DFT results

| formula | space group | case | theory | remark | volume [Å³/atom] | experiment |
|---|---|---|---|---|---|---|
| Be5Fe2Al4 | C2/m, No. 12 | biaxially strained by -1.2% in the (001) plane | SevenNet-l3i5 (machine-learned potential) | - | 11 | - |
| In2AlP2As | I-4m2, No. 119 | - | DFT-r2SCAN | - | 25 | - |
| simple cubic elemental tin | - | - | PW91 | - | 30 | Sn (I41/amd): volume 27.06 Å³/atom (298 K, diffraction) |
| LiCo4Au2Cd | Pmmm | - | PET-OMat-S (machine-learned potential) | - | 14 | - |
| HfCo4Al8 | I4/mmm, No. 139 | - | DFT-PBE | - | 14 | - |
| platinum disulphide | P-3m1, No. 164 | biaxially strained by +1.6% in the (0001) plane | r2SCAN+D3(BJ)-ATM | doubtful: it relaxed to a cell whose proportions differ from the given one's by over 8% | 19 | unstrained PtS2 (P-3m1): volume 18.26 Å³/atom (diffraction) |
| Sn2SSe2Te | P3m1, No. 156 | - | rVV10 | - | 28 | - |
| manganese monoselenide | R-3m, No. 166 | at 2 gigapascals | DFT-PBE | - | 19 | MnSe (P63mc) at ambient pressure: volume 24.70 Å³/atom (diffraction) |
| SiGe | P3m1, No. 156 | at 2 gigapascals | DFT-PBE | - | 22 | - |
| PbSnAs2 | R3m, No. 160 | - | PBE+D3(BJ) | - | 34 | - |
| PdNiAg2 | Pmmm, No. 47 | biaxially strained by +1.6% in the (010) plane | RPBE | - | 16 | - |
| CaAl2ZrO6 | R32, No. 155 | at 4.5 gigapascals | PET-OMat-S (machine-learned potential) | - | 10 | - |
| VHfCN | R3m, No. 160 | biaxially strained by -1.5% in the (0001) plane | WC | - | 10 | - |
| SnGeO4 | P-42_1m, No. 113 | - | SevenNet-0 (machine-learned potential) | - | 11 | - |
| LiInBr2I2 | P2/m, No. 10 | biaxially strained by -1% in the (100) plane | PET-OMAD-S+D3(BJ) (machine-learned potential) | - | 28 | - |
| NiAs-type titanium monoantimonide | P6_3/mmc, No. 194 | uniaxially strained by +2% along [0001] | DFT-PBEsol | - | 21 | unstrained TiSb (P63/mmc): volume 22.91 Å³/atom (diffraction) |
| ZrSSe | P6_3mc, No. 186 | - | MACE-MPA-0+D3(BJ) (machine-learned potential) | - | 24 | - |
| In2GaP2As | Imm2, No. 44 | - | DFT-r2SCAN | - | 25 | - |
| 2H-SiC | P63mc | started as wurtzite | SevenNet-l3i5+D3(BJ) (machine-learned potential) | - | 10 | volume 10.34 Å³/atom (diffraction) |
| Cs2RbAgF6 | Fm-3m, No. 225 | - | PBE+D4 | - | 22 | - |
| SnZr2CGe2 | P3m1 | - | DFT-PBEsol | - | 23 | - |
| HfNbAlC | P-3m1 | -1.5% uniaxial strain along [0001] | PET-MAD-S 1.6 (machine-learned potential) | - | 15 | - |
| NbRuCo2 | Pmm2, No. 25 | - | DFT-PBEsol | - | 12 | - |
| Mo4S2Se3Te3 | Pm, No. 6 | - | PBE+D3(BJ) | - | 21 | - |
| 1T-titanium(IV) selenide | P-3m1, No. 164 | - | DFT (LDA) | - | 20 | volume 21.80 Å³/atom (diffraction) |
| Si2CGe | Pmn21 | - | PET-MAD-S 1.6 (machine-learned potential) | - | 15 | - |
| MoO2Se | P4/mmm, No. 123 | at 10 gigapascals | revPBE | - | 17 | - |
| In6SiS | P-6m2 | - | DFT-PBE | - | 31 | - |
| Sr2HfSnO6 | P4/mmm, No. 123 | - | SevenNet-0 (machine-learned potential) | - | 14 | - |
| In6Ga2Te3Se5 | Pm, No. 6 | biaxially strained by +1% in the (001) plane | MACE-MPA-0+D3(BJ) (machine-learned potential) | - | 31 | - |
| CdHgAsBr | R3m | -3.6% uniaxial strain along [0001] | DFT-PBEsol | - | 30 | - |
| PdPBr | P2_12_12_1, No. 19 | - | DFT-PBE | - | 22 | - |